DFT results

Task: estimate the r2SCAN result for YbSi2 [P6/mmm].
Answer: crystallographic density Dx 6.95 g/cm³, energy relative to competing phases 28 meV per atom and cohesive energy Ec 4.32 eV per atom
When YbSi2 (P6/mmm) is measured, the density is 7.54 g/cm³ (hexagonal).

Q: What does r²SCAN+rVV10 give for KRu3O6 [P-1]?
A: The maximum on-site magnetic moment is 0.34 μ_B, the μ_0M_s is 0.00 T and the absolute spin polarisation at the Fermi level is 0.0 %.

Task: estimate the r2SCAN result for Ca2PtRhO6 [P2_1/c] (remark: the magnetic order is undecided).
Answer: maximum on-site magnetic moment 0.45 μ_B, μ_0M_s 0.10 T, absolute spin polarisation at the Fermi level 100 % and min(E_non-FM) − EFM 0.0 meV per magnetic atom

Task: estimate the r²SCAN+rVV10 result for NiReCl6 [Fdd2].
Answer: volume per atom 23 A^3/atom

Task: estimate the PBE+U result for CrVO4 [P-42_1m].
Answer: net spin moment 0.5 μ_B/atom

Q: What does r2SCAN give for AlZrF6 [P-1]?
A: The maximum on-site magnetic moment is 0.42 μ_B, the μ_0M_s is 0.11 T and the min(E_non-FM) − EFM is 0.0 meV per magnetic atom.

Task: estimate the r²SCAN+rVV10 result for Rb2AgVCl6 [C2/m] (remark: the magnetic order is undecided).
Answer: net spin moment 0.2 μ_B/atom

Task: estimate the r²SCAN+U result for V3F8 [R-3].
Answer: maximum on-site magnetic moment 1.78 μ_B, μ_0M_s 0.62 T, absolute spin polarisation at the Fermi level 100 % and min(E_non-FM) − EFM 11 meV per magnetic atom

Task: estimate the PBEsol+DMFT at 600 K, paramagnetic result for ureyite (NaCrSi2O6) (double counting: following, kelvin: 600).
Answer: largest persistent on-site moment along one axis in the paramagnetic DMFT solution 2.9 μ_B and largest instantaneous local magnetic moment along one axis from DMFT 3.07 μ_B

Task: estimate the HSE06 result for Tl2AgGaF6 [Fm-3m].
Answer: computed Eg (direct) 4.71 eV, crystallographic density Dx 7.01 g/cm³ and energy relative to competing phases -21 meV per atom

Task: estimate the r2SCAN result for BaRu2Ge2 [I4/mmm] (spin-unpolarized).
Answer: bulk modulus 65 GPa

Q: What does r2SCAN give for EuAuGe [R32]?
A: The volume per atom is 23 A^3/atom.
In experiments on EuAuGe (Imm2), the volume is 22.27 Å³/atom (diffraction).

Q: What does PBE give for PON [I212121]?
A: The formation energy from the elements is -1.1 eV per atom.
Experiment gives PON (alloy, I-42d) a formation enthalpy of -371.7 kJ/mol (298 K, high-temperature solution calorimetry in sodium molybdate melt).

Q: What does r²SCANh give for Mg4N2Se [R-3m]?
A: The volume per atom is 14 A^3/atom.

Task: estimate the a study of an altermagnet's splitting in HSE06 (with r²SCAN+U's k-mesh correction) result for ZnMnCl4 [Fdd2].
Answer: HSE06 mean altermagnetic band splitting 0.089 eV

Q: What does PBE force theorem, mean field give for Co6Ni [R-3] (transition: Curie)?
A: The MFA Curie temperature from force-theorem Jij is 1593 K.

Task: estimate the r2SCAN result for HfNiB4 [Cmmm].
Answer: shear modulus of elasticity 155 GPa and E 387 GPa

Task: estimate the r2SCAN result for MnPd3Ge2 [Pnma].
Answer: crystallographic density Dx 9.55 g/cm³, energy relative to competing phases -6 meV per atom, cohesive energy Ec 4.35 eV per atom and electronic density of states at the Fermi level N(EF) 0.29 per eV per atom

Q: What does r2SCAN give for V2Zn4O [P-3m1]?
A: The shear modulus of elasticity is 76 GPa and the E is 187 GPa.

Q: What does HSE06 give for CsOsCl6 [F-43m]?
A: The computed Eg (direct) is 2.29 eV.

Task: estimate the r2SCAN result for LiBH4 [F-43m].
Answer: net spin moment 0.0 μ_B/atom

Q: What does HSE06 give for Na2Te2 [P6_3/mmc]?
A: The computed E_gap is 0.9 eV.

Task: estimate the r2SCAN result for Ti2CSb [P6_3/mmc].
Answer: formation energy from the elements -0.8 eV per atom

Task: estimate the r²SCAN+U result for DyNiO3 [P2_1/c].
Answer: formation energy from the elements -2.5 eV per atom

Q: What does PBE give for TaOsSb [F-43m]?
A: The net spin moment is 0.0 μ_B/atom.

Task: estimate the HSE06 result for CsLiHg2S3 [Pmm2].
Answer: computed E_gap 1.8 eV

Q: What does r2SCAN give for Sr6Mn5Re6O32 [R-3] (remark: the magnetic order is undecided)?
A: The maximum on-site magnetic moment is 4.05 μ_B, the μ_0M_s is 0.09 T, the absolute spin polarisation at the Fermi level is 100 % and the min(E_non-FM) − EFM is -19 meV per magnetic atom.

Q: What does r2SCAN give for K2Ti2O5 [C2/m]?
A: The net spin moment is 0.0 μ_B/atom.

Q: What does PBE give for CaPd3O4 [Pm-3n]?
A: The volume per atom is 12 A^3/atom.
When it is measured, the volume is 11.86 Å³/atom (diffraction).

Task: estimate the r2SCAN result for La2MnN3 [Immm].
Answer: maximum on-site magnetic moment 2.93 μ_B, μ_0M_s 0.00 T and min(E_non-FM) − EFM -160 meV per magnetic atom

Task: estimate the HSE06 result for dolomite-type BaSn(BO3)2.
Answer: computed E_gap 5.8 eV

Q: What does r2SCAN give for Ba3CoS5 [I4/mcm]?
A: The computed Eg (direct) is 0.15 eV.